At the PBEsol level, Bi3SbSi2O10 (No. 1) shows a formation energy from the elements of -1.89 eV atom⁻¹.
According to HSE06, WRuNi2 (P4/mmm) (remark: doubtful: it includes the strain energy of another functional's geometry) has a formation energy from the elements of 0.06 eV atom⁻¹.
At the LDA level, ZrGaAl2 (I4/mmm) shows a formation energy from the elements of -0.54 eV atom⁻¹.
According to PET-MAD-S 1.6 (machine-learned potential), Ga5P3AsSb (No. 160) has a formation energy from the elements of -0.40 eV atom⁻¹.
At the MACE-MPA-0 (machine-learned potential) level, Cr5MoSi2 (P-4m2) shows a formation energy from the elements of -0.27 eV atom⁻¹.
At the AM05 level, Pb4S2SeTe (No. 8) (remark: doubtful: it includes the strain energy of another functional's geometry) shows a formation energy from the elements of -0.37 eV atom⁻¹.
At the BEEF-vdW level, Au7Pt (Fm-3m) shows a formation energy from the elements of 0.00 eV atom⁻¹.
At the HSE06 level, W7Ta2 (No. 164) (remark: doubtful: it includes the strain energy of another functional's geometry) shows a formation energy from the elements of -0.09 eV atom⁻¹.
According to LDA, CuZr2As4 (No. 115) has a formation energy from the elements of -0.77 eV atom⁻¹.
According to PBEsol, SrBaKO6I (No. 146) has a formation energy from the elements of -1.78 eV atom⁻¹.
At the r2SCAN level, Cd4STe3 (No. 121) shows a formation energy from the elements of -0.61 eV atom⁻¹.
According to MS-PBEl, GaAuLaCd (No. 216) has a formation energy from the elements of -0.58 eV atom⁻¹.
At the HSE06 level, AlIn4AsSb4 (No. 160) shows a formation energy from the elements of -0.24 eV atom⁻¹.
At the PBEsol level, RhMo (No. 10) shows a formation energy from the elements of -0.21 eV atom⁻¹.
At the PBEsol level, Cu5NiSn3Sb3 (R3) shows a formation energy from the elements of -0.09 eV atom⁻¹.
At the r2SCAN+D3(BJ) level, Zn6SSe5 (P3m1) shows a formation energy from the elements of -0.85 eV atom⁻¹.
According to PBEsol, PtCoB2 (No. 38) has a formation energy from the elements of -0.15 eV atom⁻¹.
At the HSE06 level, HfZrB4 (Pmmm) (1 + 1 superlattice) (remark: doubtful: it includes the strain energy of another functional's geometry) shows a formation energy from the elements of -1.10 eV atom⁻¹.
At the LDA level, Ir3Ni5Ta4 (No. 12) shows a formation energy from the elements of -0.34 eV atom⁻¹.
According to r2SCAN+D3(BJ), LaHI2 (No. 160) has a formation energy from the elements of -1.71 eV atom⁻¹.
At the HSE06 level, AlTaY (No. 129) shows a formation energy from the elements of -0.28 eV atom⁻¹.
At the HSE06 level, Mo2N (Pmmn) shows a formation energy from the elements of -0.28 eV atom⁻¹. In experiments on Mo2N (I41/amd), the formation enthalpy is -69.61 kJ/mol, or -0.2405 eV/atom (powder, 298 K, combustion calorimetry).
According to MS-B86bl, Cu4RuNb (No. 216) has a formation energy from the elements of -0.02 eV atom⁻¹.
According to r2SCAN, MgNaRbO2 (No. 15) has a formation energy from the elements of -1.93 eV atom⁻¹.